r2SCAN gives Ge3Si3N8 (P31c) (+3% equibiaxial strain in (0001), other strain components zero) a m_e* of 0.34 mₑ.

r2SCAN+D3(BJ) gives Al4SbAs3 (P-43m) an average volume per atom of 24.1 Å³/atom.

In the lab, Sb2Se3 (R-3m) shows a = 4.02 Å (film, 15 nm, RHEED). In the lab, Sb2Se3 (orthorhombic, Pnma) shows a density of 5.84 g/cm³. PBE+D3(BJ) gives rhombohedral diantimony triselenide an a-axis length of 4.024 Å, a lattice parameter c of 28.09 Å, a ρ of 6.075 g/cm³ and a mean nearest-neighbor separation of 2.836 Å.

Measurements on MgGeN2 (Pna21) find a band gap of 4.28 eV (film, optical transmittance). rev-vdW-DF2 gives magnesium germanium nitride (MgGeN2) (P3m1) (remark: doubtful: the gap is so narrow that the bands may be crossed or inverted) a calculated direct band gap of 0.120 eV.

PBE gives H2HfMoO6 (R-3) a directional harmonic mean hole mass ⟨1/m_h*⟩⁻¹ of 0.705 mₑ.

MACE-MPA-0 (machine-learned potential) gives KSrZrNbO6 (P4/nmm) an E_form of -2.97 eV atom⁻¹.

PBE gives CaPbCuO3 (Imm2) (at 2.5 GPa) an average volume per atom of 14.2 Å³/atom.

MACE-MPA-0 (machine-learned potential) gives TiCoPtAl (Pmmm) ((001)-plane biaxial strain: -2.4%) an average volume per atom of 13.5 Å³/atom.

PBE predicts that Ta2WAl9 (Fmmm) has a ρ of 6.943 g/cm³, a mean nearest-neighbor separation of 2.712 Å, an a-axis length of 5.445 Å, a b-axis length of 8.484 Å, a lattice parameter c of 16.33 Å and a mean distance between the tungsten site and the 12 closest atoms of 2.812 Å.

r2SCAN gives Cd5Hg2S7 (R3m) a calculated bandgap energy of 0.81 eV.

r2SCAN gives half-Heusler MgCuSb a density of states within about 0.2 eV of the Fermi energy of 0.100 states/eV per atom.

As measured, Ag (Fm-3m) has a volume of 17.06 Å³/atom (diffraction). GFN1-xTB (tight binding) predicts that body-centered cubic metallic silver has an average volume per atom of 19.0 Å³/atom.

SCAN gives a two-dimensional crystal of Mo2S3Se (uniaxial strain ε_xx = +0.75%, x ∥ shortest lattice vector) a m_e* of 0.44 mₑ.

PBEsol predicts that Cu2InGaO4 (C2/m) (+2% axial strain along [001] at fixed cross-section) has a calculated direct band gap of 0.625 eV.

When InSe (phase not stated) is measured, the formation enthalpy is -28.2 kcal/mol (298 K, combustion calorimetry). LDA gives InSe (I4/mcm) an E_form of -0.41 eV atom⁻¹.

LDA predicts that a two-dimensional crystal of ScSbTe3 has a calculated bandgap energy of 0.33 eV.